Task: estimate the r2SCAN result for Na2Sr6N3 (space group R-3m).
Answer: mean atomic volume 31.5 Å^3/atom

Task: estimate the PBEsol result for AcCuO3 (space group Pm-3m).
Answer: mean atomic volume 11.8 Å^3/atom

Task: estimate the r2SCAN result for HfAu4 (space group C2/c).
Answer: mean atomic volume 17.9 Å^3/atom

Q: What does r2SCAN give for Ba2CuSi (space group P63/mmc)?
A: The mean atomic volume is 37.3 Å^3/atom.

Task: estimate the PBE result for LaRhBi (space group F-43m).
Answer: mean atomic volume 27.3 Å^3/atom

In experiments on LiYO2 (P21/c), the volume is 12.87 Å³/atom (diffraction).
Task: estimate the r2SCAN result for LiYO2 (space group P-4n2).
Answer: mean atomic volume 12.2 Å^3/atom

Task: estimate the PBEsol result for YMg5Pt (space group P4/mmm).
Answer: mean atomic volume 22.4 Å^3/atom

Task: estimate the r2SCAN result for ThZn2Al2 (space group I4/mmm).
Answer: mean atomic volume 18.9 Å^3/atom

Q: What does r2SCAN give for Cd2SnBr6 (space group P-31m)?
A: The mean atomic volume is 31.3 Å^3/atom.

Q: What does rev-vdW-DF2 give for BiSb2TeBr (space group R3m)?
A: The mean atomic volume is 34.1 Å^3/atom.

Task: estimate the r2SCAN result for Y2H3 (space group P42/mcm).
Answer: mean atomic volume 14.2 Å^3/atom

Q: What does r2SCAN+rVV10 give for Sn5Sb4Te3 (space group P3m1)?
A: The mean atomic volume is 30.0 Å^3/atom.